Ti2TaCu6 (P6/mmm) was studied in vdW-DF-cx, where its DOS within ~0.2 eV of EF equals 0.503 states/eV per atom.
Within optPBE-vdW, C2N2S3 (Pnma) (at 4 GPa) is found to have an average electron effective mass of 0.72 mₑ.
Within r2SCAN, orthorhombic Y₃Ni₄Si₄ (yttrium nickel silicide) (Immm) is found to have a DOS within ~0.4 eV of EF of 0.550 states/eV per atom.
orthorhombic intermetallic MgPd₃ (Pmmn) (P = 3 GPa) was studied in r2SCAN, where its DOS within ~0.2 eV of EF equals 0.661 states/eV per atom.
Within HSE06+D3, HfS2I2 (P-1) is found to have a density of 5.278 g/cm^3, a mean NN distance of 2.497 Å, a lattice parameter along the a axis of 7.114 Å, a lattice parameter b of 7.128 Å, a c lattice constant of 7.998 Å and an average first-shell bond length around the S site of 2.047 Å.
Within r2SCAN, cubic SrCu₃O₄ (strontium copper oxide) (Pm3̄n) (at the lattice parameters of CaCu₃O₄) is found to have a mean NN distance of 2.018 Å and a mean bond length between the Sr site and its 8 nearest neighbours of 2.404 Å.
Within PBEsol, tetragonal BaHgAsF (P4/nmm) is found to have a B0 of 51 GPa.
Within N12-SX, L12 Cu₃Ag is found to have a calculated band-gap energy of 0.00 eV.
Within optB88-vdW, orthorhombic ordered Ti₀.₇₅Hf₀.₂₅C (Cmmm) (-3% biaxial strain parallel to (001), zero out-of-plane strain) is found to have a DOS within ~0.2 eV of EF of 0.145 states/eV per atom.
V2O5 (Pnma) was studied in PBEsol, where its median photon energy of the optical transitions equals 5.689 eV.
Within PBEsol, Pd5Cd (C2/m) is found to have a DOS within ~0.2 eV of EF of 1.358 states/eV per atom.
monoclinic germanium tetrabromide (C2/c) (P = 8 GPa) was studied in rVV10, where its volume equals 24.8 A^3/atom. Measurements on GeBr4 (P21/c) at ambient pressure find a volume of 34.68 Å³/atom (93 K, diffraction).